DFT results

Calculations on SnGe5N8 [No. 82] with LDA yield a computed largest Eg near the Fermi energy of 1.371 eV and a computed energy gap between occupied and unoccupied states of 1.371 eV. With HSE06, we obtain for a mercury-on-thallium substitution (Hg_Tl) in TlKSe2 [No. 140] (1 of 8 replaced) a computed largest Eg near the Fermi energy of 1.864 eV and a computed energy gap between occupied and unoccupied states of 0.000 eV. With HSE06, we obtain for Au substituting for Te (4-fold site) in Ga2Te5 [I4/m] (1 in 20) a computed largest Eg near the Fermi energy of 0.774 eV and a computed energy gap between occupied and unoccupied states of 0.000 eV. As measured, Ga2Te5 (I4/m) has a smallest direct gap of 1.36 eV (film, optical absorption corrected for scattering). Calculations on a zirconium-on-tin substitution (Zr_Sn) in rutile tin dioxide [No. 136] (1 of 16 replaced) with HSE06 yield a computed largest Eg near the Fermi energy of 3.147 eV and a computed energy gap between occupied and unoccupied states of 3.147 eV. In experiments on undoped SnO2 (rutile, P42/mnm), the band gap is 3.6 eV (direct, low temperature). Calculations on a neutral Br interstitial in SrClBr [P4/nmm] (24-atom cell) with HSE06 yield a computed largest Eg near the Fermi energy of 4.968 eV, a computed energy gap between occupied and unoccupied states of 0.319 eV, a net spin magnetic moment per cell of 1 Bohr magnetons and a maximum spin magnetic moment on a single atom of 0.419 Bohr magnetons. Calculations on neutral interstitial bromine (Br_i) in KAs4O6Br [No. 191] (supercell of 36 atoms) with GGA-PBEsol yield a computed largest Eg near the Fermi energy of 2.438 eV and a computed energy gap between occupied and unoccupied states of 0.519 eV. With B1WC, we obtain for an oxygen-on-fluorine substitution (O_F) in Hg3S2F2 [No. 199] (12.5% O doping) a computed largest Eg near the Fermi energy of 1.323 eV, a computed energy gap between occupied and unoccupied states of 0.000 eV, a net spin magnetic moment per cell of 1 Bohr magnetons and a maximum spin magnetic moment on a single atom of 0.532 Bohr magnetons. With HSE06, we obtain for Cd3Zn2S5 [Imm2] a computed largest Eg near the Fermi energy of 2.450 eV and a computed energy gap between occupied and unoccupied states of 2.450 eV. With HSE06, we obtain for a neutral indium monovacancy (V_In) (site 2 of 2) in In2MgGeO6 [No. 146] (supercell of 40 atoms) a computed largest Eg near the Fermi energy of 1.982 eV, a computed energy gap between occupied and unoccupied states of 1.168 eV, a net spin magnetic moment per cell of 3 Bohr magnetons and a maximum spin magnetic moment on a single atom of 0.750 Bohr magnetons. Calculations on Ta substituting for Sc (site 2 of 2) in Sc2S3 [Fddd] (12.5% Ta) with r²SCAN yield a computed largest Eg near the Fermi energy of 0.769 eV and a computed energy gap between occupied and unoccupied states of 0.000 eV. Experimentally, undoped Sc2S3 (Fddd) has a band gap of 2.8 eV. Calculations on a germanium-on-mercury substitution (Ge_Hg) in mercuric oxide (HgO) [No. 154] (1 of 12 replaced) with rVV10 yield a computed largest Eg near the Fermi energy of 0.249 eV and a computed energy gap between occupied and unoccupied states of 0.000 eV. As measured, undoped HgO (montroydite, Pnma) has a band gap of 1.9 eV. Calculations on calcium oxide (CaO) [No. 194] with HSE06 yield a computed largest Eg near the Fermi energy of 4.570 eV and a computed energy gap between occupied and unoccupied states of 4.570 eV. Experiment gives CaO (NaCl type, Fm-3m) a band gap of 7.0 eV (approximate value). With TASK, we obtain for a neutral Li-on-Fe antisite in LiFeO3 [R-3] (40-atom cell) a computed largest Eg near the Fermi energy of 1.032 eV and a computed energy gap between occupied and unoccupied states of 0.305 eV. With HSE06, we obtain for a neutral gallium antisite on the indium site (Ga_In) (site 1 of 2) in Al3Ga2In2Sb7 [No. 1] (supercell of 28 atoms) a computed largest Eg near the Fermi energy of 1.053 eV and a computed energy gap between occupied and unoccupied states of 1.053 eV. Calculations on α-cristobalite silica [No. 92] with mBJ yield a computed largest Eg near the Fermi energy of 8.900 eV and a computed energy gap between occupied and unoccupied states of 8.900 eV. Experiment gives SiO2 (amorphous, fused silica) a band gap of 9.0 eV (298 K). With HSE06, we obtain for I substituting for Br (site 2 of 2) in Cs4HClBr2 [P2/m] (1 in 8) a computed largest Eg near the Fermi energy of 4.186 eV and a computed energy gap between occupied and unoccupied states of 4.186 eV. With GW (G0W0 from r2SCAN), we obtain for a bromine-on-oxygen substitution (Br_O) (site 1 of 3) in BiAg2O3 [No. 34] (1 of 12 replaced) a computed largest Eg near the Fermi energy of 0.719 eV and a computed energy gap between occupied and unoccupied states of 0.702 eV. When undoped BiAg2O3 (orthorhombic Pnn2) is measured, the band gap is 1.25 eV (ceramic, spectroscopic ellipsometry). Calculations on ZnHgCd4Se6 [No. 156] with r2SCANh yield a computed largest Eg near the Fermi energy of 1.121 eV and a computed energy gap between occupied and unoccupied states of 1.121 eV. With HSE06, we obtain for a gallium-on-tellurium substitution (Ga_Te) (site 3 of 5) in In7Te10 [No. 155] (1 of 20 replaced) a computed largest Eg near the Fermi energy of 0.836 eV and a computed energy gap between occupied and unoccupied states of 0.000 eV. With mBEEF, we obtain for Br substituting for S (next to 1 Hf, 1 Sn and 1 Zr) in HfZrSn2S8 [C2/m] (1 in 32) a computed largest Eg near the Fermi energy of 0.894 eV and a computed energy gap between occupied and unoccupied states of 0.000 eV. Calculations on Li2FeAlO4 [Pmn21] with HSE06 yield a computed largest Eg near the Fermi energy of 4.544 eV, a computed energy gap between occupied and unoccupied states of 4.544 eV and a maximum spin magnetic moment on a single atom of 4.129 Bohr magnetons. With r2SCAN+D3(BJ), we obtain for TaLaBa2O6 [No. 12] a computed largest Eg near the Fermi energy of 4.172 eV and a computed energy gap between occupied and unoccupied states of 4.172 eV. With r2SCAN+D3(BJ)-ATM, we obtain for a bromine-on-selenium substitution (Br_Se) in MoSSe [No. 58] (1 of 8 replaced) (remark: doubtful: the cell isn't fully relaxed) a computed largest Eg near the Fermi energy of 0.624 eV and a computed energy gap between occupied and unoccupied states of 0.000 eV. As measured, MoSSe (P3m1) has an optical gap of 1.68 eV (film, 1 layer, photoluminescence). Calculations on ZnCdMgSe3 [No. 8] with HISS yield a computed largest Eg near the Fermi energy of 2.807 eV and a computed energy gap between occupied and unoccupied states of 2.807 eV. With HSE06, we obtain for a neutral oxygen monovacancy (V_O) (site 2 of 2) in Y3LaO6 [No. 146] (supercell of 30 atoms) a computed largest Eg near the Fermi energy of 3.322 eV and a computed energy gap between occupied and unoccupied states of 1.900 eV. With r2SCAN+D3(BJ), we obtain for a phosphorus-on-selenium substitution (P_Se) in HgCd2S2Se [No. 44] (1 of 5 replaced) (remark: doubtful: the moment doesn't fit the electron count, so bands are partly filled on this k-mesh) a computed largest Eg near the Fermi energy of 0.518 eV and a computed energy gap between occupied and unoccupied states of 0.000 eV. Calculations on NbLaBa2O6 [No. 14] with HISS yield a computed largest Eg near the Fermi energy of 5.333 eV and a computed energy gap between occupied and unoccupied states of 5.333 eV. Calculations on BaMgBiH [P3m1] with HSE06 yield a computed largest Eg near the Fermi energy of 2.024 eV and a computed energy gap between occupied and unoccupied states of 2.024 eV. With GGA-PBEsol, we obtain for an indium-on-gallium substitution (In_Ga) in AlGaCu2Te4 [No. 82] (1 of 4 replaced) a computed largest Eg near the Fermi energy of 0.605 eV and a computed energy gap between occupied and unoccupied states of 0.605 eV. In experiments on AlGaCu2Te4 (alloy, I-42d), the band gap is 1.42 eV (nanostructure). With r²SCAN, we obtain for Zn2Pb3S5 [No. 12] a computed largest Eg near the Fermi energy of 0.879 eV and a computed energy gap between occupied and unoccupied states of 0.879 eV. With HSE06+D3(BJ), we obtain for a vanadium-on-germanium substitution in orthorhombic copper germanate (1 of 8 replaced) (remark: not the ground state; doubtful) a computed largest Eg near the Fermi energy of 2.085 eV. In the lab, undoped CuGeO3 (orthorhombic chain germanate, Pmma) shows a band gap of 3.5 eV (optical absorption). Calculations on a manganese-on-ruthenium substitution (Mn_Ru) in RuOsP4 [No. 10] (1 of 8 replaced) with HSE06 yield a computed largest Eg near the Fermi energy of 1.025 eV, a computed energy gap between occupied and unoccupied states of 1.025 eV, a net spin magnetic moment per cell of 1 Bohr magnetons and a maximum spin magnetic moment on a single atom of 1.461 Bohr magnetons.